DFT results

Within GW (G0W0@LDA), HfZrO4 [P-4m2] (-0.5% biaxial strain in the (001) plane) is found to have a computed smallest direct gap of 6.198 eV. TiSiO₄ [C2] (under biaxial strain of +2% in the (001) plane) was studied in rigid-ion Morse (force field), where its energy relative to the unstrained cell equals 9.686 meV/atom and its mean in-plane stress, positive in tension equals 3.821 GPa. Pb3ZrTi2O9 [Pm] was studied in DFT (r2SCAN) (remark: doubtful), where its hole mass (harmonic mean over directions) equals 0.610 m_e. Within DFT (PBEsol), ZrHfPb₂O₆ [P4/mmm] (remark: doubtful) is found to have an electron effective mass of 0.26 electron masses. InSbSe₃ [R3m] (under biaxial strain of +1.5% in the (0001) plane) was studied in rVV10 (remark: without LO-TO splitting), where its highest zone-center phonon equals 184 cm⁻¹. SnHf₃O₈ [P4̄m2] was studied in SevenNet-l3i5 (machine-learned potential), where its volume equals 12 Å³ per atom. Al3NPAs [P3m1] was studied in DFT (PBE), where its density equals 3.090 g/cm³, its mean distance to the nearest neighbour equals 2.173 Å, its lattice constant a equals 3.686 Å, its lattice constant c equals 9.170 Å and its mean distance from the Al site to its first shell of neighbours equals 2.263 Å. WGeSi [Cmcm] was studied in MACE-MPA-0 (machine-learned potential), where its formation energy equals -0.1 eV per atom. Within DFT (PBEsol), Ni₃Pd₃CoMn [P4̄m2] (+1% strain applied along the [001] axis) is found to have a mean transverse strain of -0.366 %. WSi₃O₈ [C2] (-1% strain applied along the [001] axis) was studied in DFT (PBEsol), where its lattice constant a equals 7.910 Å, its lattice constant b equals 6.246 Å, its lattice constant c equals 7.903 Å, its density equals 3.370 g/cm³, its mean distance to the nearest neighbour equals 1.644 Å and its shortest distance from W to its first shell of neighbours equals 1.865 Å. Zn₂SnMgO₄ [P3m1] was studied in GW (G0W0@PBE), where its computed band gap equals 0.8 eV. ordered In₀.₅Al₀.₅P [P4̄m2] (under biaxial strain of +1.6% in the (001) plane) was studied in DFT-LDA, where its volume equals 23 Å³ per atom. Within DFT (PBE), Ti2NbVSi8 [C222] is found to have a density of states within about 0.4 eV of the Fermi level of 0.315 states/eV per atom. Within HSE06@PBE, a sheet of Sb2Se2Te is found to have a computed smallest direct gap of 1.235 eV. Within DFT (PBE), Pd₁₅Mn₅B [P4mm] is found to have a magnetic moment of 0.2 μB per atom. As measured, GeO2 (P42/mnm) has a density of 6.239 g/cm³ (tetragonal, 298 K) and a = 4.396 Å (298 K, X-ray powder diffraction). Within DFT (PBEsol), rutile GeO₂ [P4₂/mnm] is found to have a density of 6.143 g/cm³, a mean distance to the nearest neighbour of 1.885 Å, a lattice constant a of 4.426 Å, a lattice constant c of 2.887 Å and a shortest distance from Ge to another atom of 1.885 Å.